Calculated properties

TbBi$_2$O$_4$Cl in P4/mmm was studied in HSE06, where its V/N equals 16.8 Å³/atom. In experiments on it, the volume is 16.63 Å³/atom (diffraction). Within r2SCAN, Ba$_2$InSbO$_6$ in Fm$\bar{3}$m is found to have a V/N of 14.3 Å³/atom. Within r2SCAN, NaCl-type neodymium nitride is found to have a V/N of 17.1 Å³/atom. In experiments on NdN (Fm-3m), the volume is 16.87 Å³/atom (diffraction). Ga2SeS in Pmn21 was studied in r2SCAN+rVV10, where its V/N equals 23.8 Å³/atom. Within r2SCANh, Ag$_2$Ru$_2$O$_7$ in Fd$\bar{3}$m is found to have a V/N of 11.6 Å³/atom. Within r2SCAN, lutetium scandate (LuScO$_3$) in P6$_3$cm is found to have a V/N of 13.0 Å³/atom. Within r2SCAN, Sr2DySbO6 in P21/c is found to have a V/N of 14.1 Å³/atom. MnFeVSb$_2$(PO$_4$)$_6$ in R3 was studied in r2SCAN+U, where its V/N equals 12.6 Å³/atom. CuOsO$_4$ in Cmmm was studied in r2SCAN, where its V/N equals 10.4 Å³/atom. Ti$_8$SnGe$_7$Sb$_4$Te$_4$ in Cmm2 was studied in r2SCAN, where its V/N equals 19.5 Å³/atom. Within r2SCAN, Kurrol's salt (sodium metaphosphate) in P2$_1$/c is found to have a V/N of 12.8 Å³/atom. In experiments on it, the volume is 13.00 Å³/atom (diffraction). Ba$_7$LaZn$_4$W$_4$O$_{24}$ in P$\bar{4}$3m was studied in r2SCAN, where its V/N equals 13.3 Å³/atom. Within r2SCAN, Ni$_2$Ga$_2$Si in P$\bar{3}$m1 is found to have a V/N of 13.0 Å³/atom. Within r2SCANh, Ba$_{23}$AgW$_7$TcO$_{48}$ in F$\bar{4}$3m is found to have a V/N of 17.1 Å³/atom. ScZr$_{11}$N$_{16}$ in Cm was studied in r2SCAN, where its V/N equals 13.6 Å³/atom. RaO$_2$ in I4/mmm was studied in r2SCAN, where its V/N equals 18.1 Å³/atom. YHgHf2N2 in P63/mmc was studied in r2SCAN, where its V/N equals 15.9 Å³/atom. Within r2SCAN, La$_{24}$Cu$_{21}$Sb$_{32}$ in R3 is found to have a V/N of 25.0 Å³/atom. ruthenium diboride (RuB$_2$) in R$\bar{3}$m was studied in r2SCAN, where its V/N equals 8.9 Å³/atom. In experiments on RuB2 (Pmmn), the volume is 8.97 Å³/atom (diffraction). HgZr$_5$N$_4$ in R$\bar{3}$m was studied in revTPSS, where its V/N equals 14.1 Å³/atom. Within r2SCAN, Nb$_{13}$VAlB$_{30}$ in P$\bar{6}$m2 is found to have a V/N of 9.1 Å³/atom. Nb$_{12}$Si$_{11}$B in Amm2 was studied in PBEsol, where its V/N equals 14.8 Å³/atom. Within r2SCAN, Hf9Hg5C8 in C2/m is found to have a V/N of 15.9 Å³/atom. Within r2SCAN+rVV10, BaHfAu$_2$Ga$_2$ in P$\bar{6}$m2 is found to have a V/N of 22.5 Å³/atom. MgAl$_2$ZrN$_4$ in R$\bar{3}$m was studied in r2SCAN, where its V/N equals 11.2 Å³/atom. Hf$_2$Zr$_5$B$_4$N$_4$ in R3m was studied in r2SCAN, where its V/N equals 12.1 Å³/atom. Within r2SCAN+rVV10, NaLiCr$_2$O$_7$ in Cmcm is found to have a V/N of 16.2 Å³/atom. Ta$_3$AlSi$_5$ in C2 was studied in PBEsol, where its V/N equals 14.6 Å³/atom. Within r2SCAN, zinc aluminum telluride (ZnAl$_2$Te$_4$) in Pmn2$_1$ is found to have a V/N of 31.2 Å³/atom. Within r2SCAN, Zn2GaAsS2 in Imm2 is found to have a V/N of 20.6 Å³/atom. Within r2SCAN+rVV10, RbTlIn$_2$Te$_4$ in P4/mcc is found to have a V/N of 34.3 Å³/atom. Li$_2$MgZnSb$_2$ in P$\bar{4}$m2 was studied in r2SCAN+rVV10, where its V/N equals 22.6 Å³/atom.